Calculated properties

DFT (r2SCAN) predicts that TaVFe4 (F-43m, #216) has a volume of 12.9 Å³/atom.
DFT (r2SCAN) predicts that LiMnBi (P4/nmm, #129) has a volume of 22.4 Å³/atom.
r2SCAN+rVV10 predicts that Bi2HfS5 (Pnma, #62) (no spin) has a volume of 21.6 Å³/atom.
r2SCAN+rVV10 gives Ge3Se4 (Fd-3m, #227) a volume of 24.4 Å³/atom.
Measurements on Ba3Zr2S7 (P42/mnm) find a volume of 26.32 Å³/atom (153 K, diffraction). r2SCAN+rVV10 predicts that Ba3Zr2S7 (P42/mnm) has a volume of 26.6 Å³/atom.
In the lab, SbAs (R-3m) shows a volume of 25.35 Å³/atom (diffraction). r2SCAN+rVV10 gives SbAs (P2/m, #10) a volume of 26.9 Å³/atom.
r2SCAN+U predicts that Na9Fe4VMo5O28 (R3m, #160) has a volume of 13.2 Å³/atom.
DFT (r2SCAN) gives CrRu3Si3 (Pnma, #62) a volume of 12.6 Å³/atom.
r2SCAN+U+rVV10 predicts that Ga2TiO4Se (P1) has a volume of 13.7 Å³/atom.
DFT (r2SCAN) gives YRuBO5 (P-1) a volume of 10.4 Å³/atom.
DFT (r2SCAN) predicts that YGa4N5 (Pmn21, #31) has a volume of 12.1 Å³/atom.
DFT (r2SCAN) gives Gd3Nb4O3 (Pm) a volume of 17.9 Å³/atom.
DFT (r2SCAN) predicts that Sr2LaSi (Cmcm, #63) has a volume of 40.5 Å³/atom.
DFT (r2SCAN) predicts that Gd2RuO5 (C2/m) has a volume of 13.5 Å³/atom.
r2SCAN+rVV10 gives Cd2AsSe4F (P1, #1) a volume of 26.4 Å³/atom.
DFT (r2SCAN) gives Li5Ni4N4 (P-6m2, #187) a volume of 12.6 Å³/atom.
DFT (r2SCAN) gives TiMn2Rh (P4mm, #99) a volume of 14.5 Å³/atom.
DFT (r2SCAN) predicts that Ge2TaO6 (P21/c, #14) has a volume of 11.1 Å³/atom.
r2SCAN+U gives Ca4NiO5 (Imm2, #44) a volume of 13.0 Å³/atom.
r2SCAN+rVV10 gives Au4MoTe4 (P-1, #2) a volume of 23.9 Å³/atom.
DFT (r2SCAN) gives YIrB (P21/c, #14) a volume of 16.7 Å³/atom.
r2SCAN+rVV10 predicts that SnTeO4 (Pna21) has a volume of 12.6 Å³/atom.
r2SCAN+U gives Mn2MoF7 (C2, #5) a volume of 13.5 Å³/atom.
r2SCAN+U+rVV10 predicts that CoThCl6 (C2/c, #15) has a volume of 25.0 Å³/atom.
DFT (r2SCAN) gives NbGe6 (P3, #143) a volume of 21.5 Å³/atom.
DFT (r2SCAN) gives SrZnSn2 (P21/m) a volume of 27.3 Å³/atom.
r2SCAN+rVV10 gives Ta3Te5 (C2/m, #12) a volume of 26.6 Å³/atom.
r2SCAN+rVV10 gives AlZr2Se6 (Pm, #6) a volume of 25.5 Å³/atom.
DFT (r2SCAN) gives YMo3O6 (C2/m) a volume of 11.9 Å³/atom.
r2SCAN+rVV10 predicts that Ir3BSb (I4/mmm, #139) has a volume of 15.1 Å³/atom.
DFT (r2SCAN) gives AlGe3N5 (P63mc) a volume of 11.0 Å³/atom.
r2SCAN+rVV10 gives AlVSeS3 (P21/m, #11) a volume of 19.1 Å³/atom.